Simulation summary

| Formula | Symmetry | Case | Theory | Remark | Magnetic moment [μB per atom] | expt. |
|---|---|---|---|---|---|---|
| Pt$_5$Ni$_4$Cu intermetallic | P4/mmm | - | PBEsol | - | 0.4 | - |
| KRuO3 | P21/m | - | r²SCAN | - | 0.2 | - |
| Co$_2$Ni$_3$ intermetallic | Immm | - | PBEsol | doubtful | 1.1 | - |
| HfCuF6 | P-3 | - | HSE06 | - | 0.1 | - |
| Hg1 Mn1 Se1 Te1 | P3m1 | with the lattice vectors of HgZnSeTe | HSE06 | - | 1.2 | - |
| ErCuO$_3$ (erbium copper oxide) | R$\bar{3}$c | - | r²SCAN | not the ground state | 0.6 | - |
| TiCoNi2 | P4/mmm | +2% biaxial strain in the (001) plane | PBEsol | - | 0.2 | - |
| C$_{14}$H$_{20}$CuF$_{12}$N$_2$O$_2$ | P2/c | P = 1.5 GPa | TASK | - | 0.0 | - |
| Pt$_2$Ni intermetallic | P$\bar{3}$m1 | - | r²SCAN | - | 0.6 | - |
| SrMnP (strontium manganese phosphide) | P4/nmm | P = 4.5 GPa | PBEsol | - | 0.5 | - |
| Fe$_{14}$AlGe (iron aluminum germanide) | Cmmm | - | HSE06 | - | 2.5 | - |
| MnRuNi2Al4 | P4/mmm | - | PBEsol+SOC | - | 0.3 | - |
| Au4CoSn2S7 | C2 | - | PBEsol+SOC | not the ground state | 0.2 | - |
| FeHg2SeTe2 | C2/m | - | PBEsol | - | 0.0 | - |
| Sr2Fe2O5 | Pbcm | - | HSE06 | - | 1.1 | - |
| MnRhCoGe (manganese rhodium cobalt germanide) | F$\bar{4}$3m | - | LDA | - | 1.2 | saturation moment per atom = 1.225 μB (LiMgPdSn-type (Y-type) cubic Heusler, 5 K, vibrating sample magnetometry up to 50 kOe) |
| TiMnIrPd | P42/mmc | - | r2SCAN+rVV10 | - | 1.0 | - |
| Mg$_2$MnN$_3$ (magnesium manganese nitride) | P$\bar{1}$ | - | BEEF-vdW | - | 0.0 | - |
| Ni$_8$Al intermetallic | I4/mmm | - | r²SCAN | - | 0.4 | - |
| Ba$_3$NiNb$_2$O$_9$ (barium nickel niobium oxide) | P$\bar{3}$m1 | under uniaxial strain of -2.25% in the [11$\bar{2}$0] direction | r²SCAN | - | 0.1 | unstrained Ba3NiNb2O9 (P-3m1): saturation moment per atom = 0.1467 μB (polycrystal, in a saturating field, 1.4 K, high-field DC magnetization) |
| NbCo3NiAg | R3m | at 4 GPa | r²SCAN | - | 0.7 | - |
| cubic CaVO$_3$ | - | - | LDA | doubtful | 0.0 | - |
| C$_{10}$H$_{12}$Br$_2$CuN$_4$O$_2$ | P$\bar{1}$ | P = 2 GPa | LDA | - | 0.0 | - |
| LaNd$_2$SnO (lanthanum neodymium tin oxide) | P4/mmm | - | HSE06 | - | 1.6 | - |
| Pd$_5$Ni$_2$Sb (palladium nickel antimonide) | I4/mmm | - | PBEsol | - | 0.2 | - |
| CoPt2Zn | P4mm | - | HSE06 | - | 0.6 | - |
| FeCuNi3 | Imm2 | - | r²SCAN | - | 1.0 | - |
| CrNiF$_6$ (chromium nickel fluoride) | R$\bar{3}$ | -1% equibiaxial strain in (0001) | HSE06 | - | 0.0 | - |
| ZrTa$_2$Fe$_3$ intermetallic | P4/mmm | ε$_{biax}$ = +2.4% in the (001) plane, all other strains zero | MN15-L | - | 0.5 | - |
| FeBi2F8 | C2/m | +1% biaxial strain in the (001) plane | r2SCAN0 | - | 0.4 | - |
| Mg$_3$MnO$_4$ (magnesium manganese oxide) | Pmmm | - | HISS | - | 0.0 | - |
| TiVPtS$_6$ (titanium vanadium platinum sulfide) | Cm | -2% equibiaxial strain in (010) | r2SCAN+D3(BJ) | - | 0.1 | - |